Simulation summary

Within r²SCAN, AlSb (biaxial ε∥ = -2.4%, (001) plane) (remark: without LO-TO splitting) is found to have an ω_max(Γ) of 328 1/cm. In the lab, unstrained AlSb (F-43m) shows a highest zone-centre phonon of 319 cm⁻¹ (infrared reststrahlen reflectivity).

WCoPt (Imm2) (uniaxial strain ε = -1% along [010]) was studied in GGA-PBEsol (remark: without LO-TO splitting), where its ω_max(Γ) equals 233 1/cm.